cubic perovskite strontium titanium oxide, +1.5% biaxial strain in the (001) plane; PET-OMat-S (machine-learned potential) (remark: without LO-TO splitting); highest Γ-point phonon frequency: 508 1/cm [experiment: unstrained SrTiO3 (cubic perovskite, Pm-3m): highest zone-centre phonon = 546 cm⁻¹ (earlier experimental reports)]
Fe<sub>2</sub>HgAs<sub>4</sub>O<sub>14</sub> (P-1); r²SCAN; net magnetization: 0.00 Bohr magnetons per atom
ZnSc2Se2Te2 (C2); GGA-PBEsol; E<sub>form</sub>: -0.92 eV atom⁻¹
GaIn<sub>3</sub>O<sub>6</sub> (R3); GGA-PBEsol (remark: doubtful); orientationally averaged effective hole mass (harmonic average): 1.676 m₀
AlRu<sub>2</sub>W (Fm-3m); GGA-PBE; density ρ: 11.93 g/cc; nearest-neighbor distance averaged over all atoms: 2.653 Å; lattice parameter along the a axis: 6.126 Å; ⟨d⟩ from the Ru site to its 8 NNs: 2.653 Å
Zn<sub>3</sub>MgSe<sub>2</sub>Te<sub>2</sub> (Pm); GGA-PBEsol; effective mass of electrons: 0.10 m₀
CuNaH<sub>2</sub>S<sub>2</sub> (Pccm), -0.5% biaxial strain in the (010) plane; r²SCAN; lattice parameter along the a axis: 4.662 Å; b-axis lattice constant: 6.581 Å; lattice constant c: 6.346 Å; density ρ: 2.604 g/cc; nearest-neighbor distance averaged over all atoms: 1.759 Å; shortest S nearest-neighbour distance: 1.353 Å
HgGeTe<sub>2</sub>, nanosheet; r2SCAN+rVV10 (remark: doubtful); E<sub>vac</sub> − E<sub>F</sub>: 5.15 eV
TiSiC<sub>2</sub> (R3m); r2SCAN+rVV10; effective mass of electrons: 0.73 m₀
GaBNAs (P-6m2); PBE+D3(BJ); density ρ: 4.421 g/cc; nearest-neighbor distance averaged over all atoms: 1.902 Å; lattice parameter along the a axis: 3.294 Å; lattice constant c: 6.773 Å; ⟨d⟩ from the As site to its 3 NNs: 1.902 Å
tin(II) selenide, nanosheet, +0.75% biaxial strain in its plane; HSE06@PBE; VBM depth below vacuum: 4.58 eV
CuLiBr<sub>2</sub> (P-4m2), -1.5% biaxial strain in the (001) plane; PBE+D3(BJ); lowest q = 0 optical phonon frequency ν<sub>opt</sub> (minus sign if imaginary): 80.94 1/cm; average high-frequency dielectric constant: 4.047; polarization-averaged long-wavelength refractive index: 2.012
HfSn<sub>2</sub>S<sub>6</sub> (P-3m1); PBE+D3(BJ); V/N: 22.2 Å³/atom
rock-salt zirconium mononitride (Fm-3m); GGA-PBE; D(E) averaged from about 0.4 eV below to about 0.4 eV above E<sub>F</sub>: 0.316 states/eV per atom
Zn<sub>4</sub>S<sub>3</sub>Se (P3m1); r²SCAN; E<sub>form</sub>: -0.95 eV atom⁻¹
Al3GaS6 (R3), +1.5% uniaxial strain along [0001]; GGA-PBE; lowest q = 0 optical phonon frequency ν<sub>opt</sub> (minus sign if imaginary): 104.4 1/cm; average high-frequency dielectric constant: 8.055; polarization-averaged long-wavelength refractive index: 2.838
Nb<sub>5</sub>TaN<sub>6</sub> (P-6m2); GGA-PBEsol; D(E) averaged from about 0.4 eV below to about 0.4 eV above E<sub>F</sub>: 0.210 states/eV per atom
NaLi7O4 (Cm); WC (remark: doubtful); orientationally averaged effective hole mass (harmonic average): 2.963 m₀
TaP (P-6m2); r²SCAN; V/N: 15.8 Å³/atom
Ge<sub>5</sub>Si (P-62m); MACE-MPA-0 (machine-learned potential); lowest q = 0 optical phonon frequency ν<sub>opt</sub> (minus sign if imaginary): 77.08 1/cm
TiTa<sub>3</sub>Si<sub>8</sub> (C222), -1.2% uniaxial strain along [010]; MACE-MPA-0 (machine-learned potential); strain energy per atom: 2.478 meV atom⁻¹; uniaxial stress (tension positive): -4.619 GPa
Pb2Si4C3Ge3 (P3m1); rev-vdW-DF2; E<sub>form</sub>: 0.18 eV atom⁻¹
caesium dichloroiodide (R-3m); PBEsol+D3(BJ); V/N: 31.7 Å³/atom [experiment: volume = 35.27 Å³/atom (diffraction)]
wurtzite H<sub>4</sub>NF, +0.5% biaxial strain in the (0001) plane; r²SCAN; total (electronic + ionic) dielectric constant: 4.1
Co<sub>12</sub>W<sub>2</sub>TaTi (Amm2), -0.75% biaxial strain in the (001) plane; GGA-PBE; D(E) averaged from about 0.4 eV below to about 0.4 eV above E<sub>F</sub>: 0.920 states/eV per atom
NbTiGeSi<sub>3</sub> (C2), -0.5% uniaxial strain along [100]; GGA-PBEsol; V/N: 14.4 Å³/atom
Cd<sub>2</sub>SSe (P-6m2), +1.2% biaxial strain in the (0001) plane; SevenNet-0 (machine-learned potential); strain energy per atom: 1.971 meV atom⁻¹; average in-plane normal stress (+ tensile, − compressive): 1.147 GPa
rock-salt magnesia, -3% uniaxial strain along [111]; B3LYP; theoretical band gap: 6.69 eV [experiment: unstrained MgO (Fm-3m): band gap = 7.8 eV (direct)]
Ti<sub>3</sub>HfSi<sub>4</sub> (Pmmm), +1.5% biaxial strain in the (001) plane; GGA-PBEsol; D(E) averaged from about 0.2 eV below to about 0.2 eV above E<sub>F</sub>: 0.570 states/eV per atom; strain energy per atom: 3.695 meV atom⁻¹; average in-plane normal stress (+ tensile, − compressive): 2.741 GPa
InScN<sub>2</sub> (R-3m), -0.75% uniaxial strain along [0001]; GGA-PBEsol; V/N: 11.8 Å³/atom
FeSi-type osmium monosilicide (P2<sub>1</sub>3); GGA-PBE; V/N: 13.8 Å³/atom [experiment: volume = 13.22 Å³/atom (diffraction)]
In3Ag5O4 (Pm); GGA-PBEsol (remark: doubtful: it includes the strain energy of another functional's geometry); E<sub>form</sub>: -0.29 eV atom⁻¹